[DFT (LDA)] rock-salt TaC [Fm-3m]: DOS near EF (about ±0.2 eV) = 0.310 states/eV per atom, average band velocity magnitude at EF = 9.666 10⁵ m/s
[DFT (PBEsol)] monoclinic NaBO2 [P21/c]: mean atomic volume = 13.1 Å³ per atom [observed: NaBO2 (R-3c): volume = 11.08 Å³/atom (diffraction)]